compound	symmetry	case	method	remark	result	measured
AgNCO	Cmcm	+0.8% biaxial strain in the (010) plane	MACE-MPA-0+D3(BJ) (machine-learned potential)	without LO-TO splitting	maximum zone-center phonon frequency (no LO-TO splitting) 2033 cm-1	-
Al1 Ir1 Ta1	I4mm	-	RPA@r2SCAN	-	formation enthalpy -0.65 eV per atom	-
Ag2 Cl6 Sn1 Sr1	R3	-	r2SCAN meta-GGA	-	formation enthalpy -1.42 eV per atom	-
In2Te	Cmcm	+1% biaxial strain in the (100) plane	PET-OMAD-S (machine-learned potential)	without LO-TO splitting	maximum zone-center phonon frequency (no LO-TO splitting) 114 cm-1	-
AlGaTe3	Cc	+2% biaxial strain in the (100) plane	HSE12s	-	cell volume per atom 33.4 A^3/atom	-
Cu3 Li1 Te4 Ti1	P-43m	+4.5% (111) biaxial strain	HSE06 hybrid DFT	-	calculated band gap 1.80 eV	unstrained Cu3 Li1 Te4 Ti1 (P-43m): band gap = 1.34 eV (powder, diffuse reflectance)
low cristobalite (silica)	-	+1% (001) biaxial strain	DFT (PBEsol)	without LO-TO splitting	maximum zone-center phonon frequency (no LO-TO splitting) 1188 cm-1	unstrained SiO2 (P41212): highest zone-centre phonon = 1196 cm⁻¹ (powder, infrared spectroscopy)
Cs3 S2 Se2 Ta1	Fmm2	-1% (001) biaxial strain	MACE-MPA-0 (machine-learned potential)	-	cell volume per atom 39.2 A^3/atom	-
lutetium tantalate	I41/a	-	TPSS	doubtful: it includes the strain energy of another functional's geometry	total energy with respect to the C2/c structure 14.84 meV per atom	-
1T-titanium disulfide	P-3m1	[11-20], [1-100] shear strain component = +1.12%	r2SCAN+D3(BJ)	doubtful: the gap is so narrow that the bands may be crossed or inverted	calculated band gap 0.06 eV	unstrained TiS2 (1T, P-3m1): band gap = 0.17 eV
RuAsP	Pmn21	+1% biaxial strain in the (001) plane	PBEsol+DMFT	-	largest lasting magnetic moment of any d shell in the paramagnetic regime 0.039 μ_B; largest equal-time local magnetic moment of any d shell 1.419 μ_B	-
Ca1 Cu1 Mg1	I4mm	-	HSE06 hybrid DFT	doubtful	DOS within ~0.2 eV of EF 0.525 states/eV per atom	-